DFT (PBEsol) gives a C-for-N substitution (CN) in Li₂CeN₂ in No. 164 (on 1 of 12 sublattice sites) a theoretical largest energy gap near the Fermi level of 0.912 eV and a theoretical HOMO-LUMO energy gap ΔEHL of 0.000 eV. HSE06 hybrid DFT predicts that a neutral He interstitial (Heᵢ) in BaRhO₆I in No. 149 (calculated in a cell of 27 atoms) has a theoretical largest energy gap near the Fermi level of 3.522 eV and a theoretical HOMO-LUMO energy gap ΔEHL of 3.522 eV. HSE06 hybrid DFT gives an Au-for-Hg substitution (AuHg) (site 3 of 3) in MgCd₃Hg₃S₇ in No. 8 (doped with 11.1% gold) a theoretical largest energy gap near the Fermi level of 1.171 eV and a theoretical HOMO-LUMO energy gap ΔEHL of 0.000 eV. HSE06+D3(BJ) predicts that a Br-for-Cl substitution (BrCl) in ZrCl₂I₂ in No. 13 (on 1 of 12 sublattice sites) has a theoretical largest energy gap near the Fermi level of 3.037 eV and a theoretical HOMO-LUMO energy gap ΔEHL of 3.037 eV. DD-r²SCANH gives InGa₄AlP₆ in No. 25 a theoretical largest energy gap near the Fermi level of 2.331 eV and a theoretical HOMO-LUMO energy gap ΔEHL of 2.331 eV. PBE0 gives Pb₂ScTaO₆ (lead scandium tantalum oxide) in No. 25 a theoretical largest energy gap near the Fermi level of 4.195 eV and a theoretical HOMO-LUMO energy gap ΔEHL of 4.195 eV. DFT-LDA predicts that a neutral O vacancy (site 2 of 3) in SrPO3F in P21/c (24-atom cell) has a theoretical largest energy gap near the Fermi level of 4.454 eV and a theoretical HOMO-LUMO energy gap ΔEHL of 4.454 eV. rVV10 gives FrYO2 in P63/mmc a theoretical largest energy gap near the Fermi level of 2.651 eV and a theoretical HOMO-LUMO energy gap ΔEHL of 2.651 eV. HSE06 hybrid DFT predicts that a Zn-for-Cu substitution (ZnCu) in cupric molybdate-III (on 1 of 4 sublattice sites) (remark: not the ground state) has a theoretical largest energy gap near the Fermi level of 2.784 eV, a theoretical HOMO-LUMO energy gap ΔEHL of 2.784 eV, a net magnetic moment of the simulation cell (spin only) of 3 μ_B and a maximum site-projected spin moment of 0.776 μ_B. WC predicts that a Sb-for-Sn substitution (SbSn) in Sr₂SnO₄ (distrontium stannate) in No. 55 (on 1 of 4 sublattice sites) has a theoretical largest energy gap near the Fermi level of 1.957 eV and a theoretical HOMO-LUMO energy gap ΔEHL of 0.000 eV. Experimentally, undoped Sr2SnO4 (Cmce) has an optical gap of 4.6 eV (roughly, at an unstated temperature, by optical absorption). RS-DDH gives an O-for-Cl substitution (OCl) (2-fold site) in MgTl₂Cl₄ in No. 12 (doped with 5% oxygen) (remark: doubtful) a theoretical largest energy gap near the Fermi level of 2.452 eV. HISS gives Ba₂WO₅ in No. 62 a theoretical largest energy gap near the Fermi level of 5.134 eV and a theoretical HOMO-LUMO energy gap ΔEHL of 5.134 eV. Measurements on it find a band gap of 3.9 eV (powder, UV-vis diffuse reflectance). DFT (PBEsol) predicts that a Br-for-Cl substitution (BrCl) in a sheet of Li₂HfCl₆ (lithium hexachlorohafnate) (on 1 of 24 sublattice sites) has a theoretical largest energy gap near the Fermi level of 3.913 eV and a theoretical HOMO-LUMO energy gap ΔEHL of 3.913 eV. M08-HX gives B substituting for Ga (site 5 of 5) in Ga7AlP6As2 in Cmm2 (7.14% B) a theoretical largest energy gap near the Fermi level of 3.848 eV and a theoretical HOMO-LUMO energy gap ΔEHL of 3.848 eV. HSE06 hybrid DFT predicts that the neutral Cd vacancy (VCd) (site 2 of 5) in MgCd₅STe₅ in No. 156 (calculated in a cell of 36 atoms) has a theoretical largest energy gap near the Fermi level of 1.159 eV, a theoretical HOMO-LUMO energy gap ΔEHL of 0.000 eV and a maximum site-projected spin moment of 0.069 μ_B. DFT (PBEsol) predicts that BaNb2O6 in C2/m has a theoretical largest energy gap near the Fermi level of 3.413 eV and a theoretical HOMO-LUMO energy gap ΔEHL of 3.413 eV. When BaNb2O6 (C2221) is measured, the band gap is 3.84 eV (powder, diffuse reflectance). DFT (PBEsol) gives a Si-for-Ga substitution (SiGa) (site 2 of 2) in Ga₂Al₃BAs₆ in No. 6 (on 1 of 4 sublattice sites) a theoretical largest energy gap near the Fermi level of 0.487 eV and a theoretical HOMO-LUMO energy gap ΔEHL of 0.000 eV. r2SCAN meta-GGA gives As substituting for S (next to 4 Cd) in Cd4ZnS5 in I-4 (1 in 15) a theoretical largest energy gap near the Fermi level of 0.990 eV and a theoretical HOMO-LUMO energy gap ΔEHL of 0.050 eV. r2SCAN meta-GGA predicts that a Hg-for-Cu substitution (HgCu) in 2H-YCuO₂ in No. 194 (on 1 of 8 sublattice sites) has a theoretical largest energy gap near the Fermi level of 0.946 eV and a theoretical HOMO-LUMO energy gap ΔEHL of 0.399 eV. In the lab, undoped YCuO2 (phase not stated) shows an optical gap of 3.5 eV. r2SCAN meta-GGA gives a Ge-for-Bi substitution (GeBi) in rhombohedral dibismuth triselenide (on 1 of 14 sublattice sites) a theoretical largest energy gap near the Fermi level of 0.538 eV and a theoretical HOMO-LUMO energy gap ΔEHL of 0.000 eV. When undoped Bi2Se3 (tetradymite, R-3m) is measured, the band gap is 0.27 eV (298 K). r²SCAN+D3(BJ) gives BeZn₃Se₄ in No. 160 a theoretical largest energy gap near the Fermi level of 2.366 eV and a theoretical HOMO-LUMO energy gap ΔEHL of 2.366 eV. HSE06 hybrid DFT predicts that a neutral H interstitial in In3Al4As7 in Cm (42-atom cell) (remark: doubtful: a missing or small moment may come from starting with too little spin, or none) has a theoretical largest energy gap near the Fermi level of 1.436 eV and a theoretical HOMO-LUMO energy gap ΔEHL of 0.000 eV. HSE06 hybrid DFT predicts that a Cl-for-S substitution (ClS) (site 3 of 4) in Rb₂AgAsS₄ in No. 2 (on 1 of 16 sublattice sites) has a theoretical largest energy gap near the Fermi level of 1.298 eV, a theoretical HOMO-LUMO energy gap ΔEHL of 1.298 eV, a net magnetic moment of the simulation cell (spin only) of 1 μ_B and a maximum site-projected spin moment of 0.196 μ_B. HSE06 hybrid DFT gives a F-for-O substitution (FO) (4-fold site) in Cu₂ZnSiO₄ in No. 12 (on 1 of 16 sublattice sites) a theoretical largest energy gap near the Fermi level of 1.762 eV and a theoretical HOMO-LUMO energy gap ΔEHL of 0.000 eV. HSE06 hybrid DFT predicts that a W-for-Mg substitution (WMg) in MgCN₂ (magnesium carbodiimide) in No. 166 (on 1 of 13 sublattice sites) has a theoretical largest energy gap near the Fermi level of 2.182 eV, a theoretical HOMO-LUMO energy gap ΔEHL of 0.829 eV, a net magnetic moment of the simulation cell (spin only) of 2 μ_B and a maximum site-projected spin moment of 1.575 μ_B. DFT (PBEsol) gives a W-for-Ba substitution (WBa) in Ba₂BiTaO₆ in No. 148 (on 1 of 6 sublattice sites) (remark: doubtful) a theoretical largest energy gap near the Fermi level of 1.019 eV. In experiments on Ba2BiTaO6 (R-3), the band gap is 3.2 eV (film, 40 nm, optical absorption). DFT (PBEsol) predicts that MgPb₇Se₈ in No. 12 has a theoretical largest energy gap near the Fermi level of 0.408 eV and a theoretical HOMO-LUMO energy gap ΔEHL of 0.408 eV. WC predicts that 3R-copper indium oxide has a theoretical largest energy gap near the Fermi level of 0.273 eV and a theoretical HOMO-LUMO energy gap ΔEHL of 0.273 eV. r²SCAN0 gives In8P3As5 in R3m a theoretical largest energy gap near the Fermi level of 1.518 eV and a theoretical HOMO-LUMO energy gap ΔEHL of 1.518 eV. HSE06@PBE predicts that a neutral Te vacancy (site 2 of 4) in CdZn4SeTe4 in Cm (30-atom cell) has a theoretical largest energy gap near the Fermi level of 1.647 eV and a theoretical HOMO-LUMO energy gap ΔEHL of 1.647 eV. DFT (PBEsol) predicts that a neutral Zn-on-Cd antisite defect (ZnCd) (site 3 of 6) in Cd₆Zn₂SSe₇ in No. 156 (calculated in a cell of 48 atoms) has a theoretical largest energy gap near the Fermi level of 0.571 eV and a theoretical HOMO-LUMO energy gap ΔEHL of 0.571 eV. HSE06 hybrid DFT gives a neutral Br self-interstitial (Brᵢ) in Rb₄AuBr₃ in No. 65 (calculated in a cell of 32 atoms) a theoretical largest energy gap near the Fermi level of 1.961 eV, a theoretical HOMO-LUMO energy gap ΔEHL of 1.198 eV, a net magnetic moment of the simulation cell (spin only) of 1 μ_B and a maximum site-projected spin moment of 0.174 μ_B.